Computed values

| Crystal | Symmetry | Case | experiment | Method | Volume [Å³/atom] |
|---|---|---|---|---|---|
| CdSn5O6 | Pm | - | - | rVV10 | 18.4 |
| C11b niobium disilicide | I4/mmm | - | NbSi2 (P6222): volume = 14.60 Å³/atom (diffraction) | r2SCAN meta-GGA | 14.6 |
| Ta2MoVC4 | R-3m | +1.5% biaxial strain in the (0001) plane | - | DFT (PBEsol) | 10.4 |
| La3Ga5VO14 | P321 | - | - | PBE+U | 13.4 |